DFT results

Q: What does HSE06@PBE give for PbCsCl3 (R3m, rhombohedral) (biaxially strained by -1% in the (0001) plane)?
A: The calculated minimum direct energy gap is 2.524 eV.

Q: What does PBE give for Cu2AuIn (F-43m) (at 8 GPa)?
A: The electronic DOS in a window of about ±0.2 eV centered on the Fermi energy is 0.253 states/eV per atom and the Fermi-surface average of v_F is 13.09 10⁵ m/s.

Task: estimate the PBEsol result for YScGaN3 (Cm).
Answer: direction-averaged hole mass m_h (harmonic mean) 0.358 m_e

Q: What does r2SCAN give for Zn7HgSeTe7 (Pm, monoclinic) ([001] axis strained uniaxially by +1%)?
A: The average volume per atom is 29 Å³ per atom.

Q: What does PBE give for PtTi3Si4 (P2_1/m, monoclinic)?
A: The lattice parameter a is 6.713 angstrom, the lattice parameter b is 3.711 angstrom, the cell length c is 9.641 angstrom, the mass density is 6.241 g/cm³, the mean distance to the closest neighbouring atom is 2.488 angstrom and the conventional unit cell angle β is 92.22 °.

Task: estimate the r2SCAN result for Mo2W2ZrHf (Imm2, orthorhombic) (at 9 GPa).
Answer: longest W–X distance (X = first-shell neighbor) 2.664 angstrom and ΔV/V -3.791 %

Task: estimate the PBE+U result for Cu8EuSi4 (I4/m, tetragonal).
Answer: largest on-site spin moment 6.730 μB

Task: estimate the MACE-MPA-0 (machine-learned potential) result for LuLa3O4Cl4 (I4mm, tetragonal).
Answer: average volume per atom 19 Å³ per atom

Q: What does revPBE give for TaMo2VC4 (R3m, rhombohedral) (biaxially strained by -4.5% in the (10-10) plane)?
A: The electronic DOS in a window of about ±0.2 eV centered on the Fermi energy is 0.486 states/eV per atom.

Q: What does HSE06 give for Pb2Se2VO8Cl (P2_1, monoclinic)?
A: The calculated minimum direct energy gap is 2.552 eV.

Q: What does PBEsol give for BiPt2Y2Sb (R3m, rhombohedral)?
A: The mass density is 10.43 g/cm³, the mean distance to the closest neighbouring atom is 2.821 angstrom, the lattice parameter a is 4.658 angstrom, the cell length c is 22.84 angstrom and the average distance from the Pt site to its 8 nearest neighbors is 2.853 angstrom.

Task: estimate the LDA result for cubic TaNaO3 (Pm-3m, cubic) (under +3% shear between [110] and [001]).
Answer: m_e* 0.38 m_e

Task: estimate the SevenNet-l3i5 (machine-learned potential) result for Nb2ZrPb3O9 (Pm, monoclinic).
Answer: shear modulus (VRH average) 49.22 GPa, modulus of elasticity (Hill average) 129.2 GPa, ν (Hill average) 0.313, speed of sound (longitudinal, polycrystalline) 4.742 km/s, polycrystalline transverse sound velocity 2.474 km/s and elastic-constant Debye temperature T_D 339.1 K

Q: What does PET-OMAD-S (machine-learned potential) give for B2 CdAu (Pm-3m, cubic) (+1% biaxial (110) strain at constant perpendicular cell length)?
A: The ΔE vs. the undeformed cell is 2.640 meV per atom and the mean in-plane stress σ_∥ (positive = tensile) is 2.249 GPa.

Task: estimate the r2SCAN result for CaCl2-type CaBr2.
Answer: average volume per atom 33 Å³ per atom
Experimentally, it has a volume of 32.74 Å³/atom (diffraction).

Q: What does PBE+D3(BJ) give for Mo3WSe7Te (P3m1, trigonal)?
A: The average volume per atom is 20 Å³ per atom.

Task: estimate the SevenNet-0 (machine-learned potential) result for ZnAg2Li4Ge (R3m, rhombohedral).
Answer: shear modulus (VRH average) 13.24 GPa, modulus of elasticity (Hill average) 36.17 GPa, second-order elastic constant C11 73.87 GPa, second-order elastic constant C12 36.31 GPa, second-order elastic constant C13 26.99 GPa and second-order elastic constant C33 76.11 GPa

Task: estimate the SevenNet-0 (machine-learned potential) result for HfAl2SrO6 (R32, rhombohedral) (at 4.5 GPa).
Answer: average volume per atom 10 Å³ per atom

Task: estimate the BLYP result for NaSbTe2 (P4/mmm, tetragonal).
Answer: formation enthalpy -0.4 eV per atom

Q: What does rigid-ion Morse (force field) give for SnZn2GeO6 (R3, rhombohedral)?
A: The lowest optical phonon frequency at Γ (imaginary shown as negative) is 133.6 cm⁻¹.

Q: What does r2SCAN give for CsGeCl3 (Pm-3m, cubic) (fixed CsGeBr3 cell)?
A: The direction-averaged hole mass m_h (harmonic mean) is 0.175 m_e, the shear modulus (VRH average) is 10.92 GPa, the modulus of elasticity (Hill average) is 26.26 GPa, the second-order elastic constant C11 is 30.32 GPa and the second-order elastic constant C12 is 6.91 GPa.

Q: What does PBE give for TaSc3O7 (C222_1, orthorhombic) (biaxially strained by -1% in the (001) plane)?
A: The average volume per atom is 12 Å³ per atom.

Task: estimate the LAK result for ordered W0.5Mo0.5Ni (Pmm2, orthorhombic).
Answer: average volume per atom 13 Å³ per atom

Task: estimate the PET-OMat-S (machine-learned potential) result for IrCoGeSi (Pmm2, orthorhombic).
Answer: compression modulus 183 GPa